[r²SCAN] Ag2ZnSnS4 (I-42m): volume = 22.9 Å³ per atom
[r2SCAN+SOC] Sn₂GeSi (P4̄m2), under an applied pressure of 6 GPa: volume = 25.8 Å³ per atom
[GGA-PBE] Cs₄WSO₆ (P3): volume = 27.9 Å³ per atom
[DFT-LDA] Mo₄RuCo (R3̄m), under an applied pressure of 1.5 GPa: volume = 15.6 Å³ per atom
[Tersoff (force field)] GeSi₂ (P3̄m1), uniaxial strain ε = +2.4% along [11̄00]: volume = 21.1 Å³ per atom
[GGA-PBE] SnGeSi₄N₈ (Pm), (001)-plane biaxial strain: +1%: volume = 12.1 Å³ per atom
[GGA-PBEsol] In7NP3As3 (Imm2), +1.5% biaxial strain in the (001) plane: volume = 25.1 Å³ per atom
[GGA-PBE] zinc-blende HfC (F-43m), +1.5% uniaxial strain along [001]: volume = 16.1 Å³ per atom
[MACE-MPA-0 (machine-learned potential)] La₂RuAlO₆ (I4/m): volume = 11.9 Å³ per atom
[PET-OMat-S (machine-learned potential)] Mg₃ZnO₄ (C2/m), (001)-plane biaxial strain: +1%: volume = 9.9 Å³ per atom
[PBE+D3(BJ)] SbVSe₄ (P6̄m2), (0001)-plane biaxial strain: +2%: volume = 22.7 Å³ per atom
[rev-vdW-DF2] GeSi₅C₅Sn (P3m1), (0001)-plane biaxial strain: -2.4%: volume = 12.4 Å³ per atom
[rev-vdW-DF2] Sn₃CdO₄ (R3m), under an applied pressure of 1 GPa: volume = 17.8 Å³ per atom
[GGA-PBEsol] HfSi5C5Sn (P3m1), at 15 GPa: volume = 11.9 Å³ per atom
[GGA-PBEsol] MgNd₂Cu₂ (P4/mbm), (001)-plane biaxial strain: -1.6%: volume = 22.0 Å³ per atom; vs experimental value: unstrained MgNd2Cu2 (P4/mbm): volume = 23.26 Å³/atom (diffraction)
[DFT-LDA] GaAlP2 (P3m1), -1.5% uniaxial strain along [0001]: volume = 19.7 Å³ per atom
[MACE-MPA-0 (machine-learned potential)] YLuTa₂O₈ (C2), (001)-plane biaxial strain: +1.2%: volume = 12.5 Å³ per atom
[optB86b-vdW] FeCo2Pd (P2/m): volume = 12.1 Å³ per atom
[vdW-DF-C09] beta-trisilicon tetranitride, starting from the P63 structure: volume = 10.6 Å³ per atom; vs experimental value: volume = 10.40 Å³/atom (295 K, diffraction)
[GGA-PBE] NaLiSn₄O₆ (P3̄m1): volume = 16.0 Å³ per atom
[GGA-PBE] zinc blende mercury(II) telluride: volume = 36.7 Å³ per atom; vs experimental value: volume = 33.85 Å³/atom (diffraction)
[r²SCAN] Ge₃Si₃N₈ (Pm): volume = 11.4 Å³ per atom
[GGA-PBEsol] K₂AgSbCl₆ (Fm3̄m), under an applied pressure of 2 GPa: volume = 27.1 Å³ per atom
[GGA-PBEsol] TiVO₄ (I4̄m2): volume = 10.9 Å³ per atom